* ZrSi2O6 (C222), -1% uniaxial strain along [100]: GGA-PBE computed smallest direct gap 5.219 eV
* ferroelectric LiTaO3 (R3c), +0.5% uniaxial strain along [11-20]: PBE0@PBE computed smallest direct gap 6.330 eV [experiment: unstrained LiTaO3 (R3c): smallest direct gap = 4.9 eV (298 K)]
* HfSnSi2O8 (Immm): mBJ computed smallest direct gap 4.048 eV
* 2H delafossite CuGaO2: GW (G0W0 from PBE) computed smallest direct gap 2.878 eV [experiment: CuGaO2 (Pna21): band gap = 1.47 eV (powder, diffuse reflectance absorption edge)]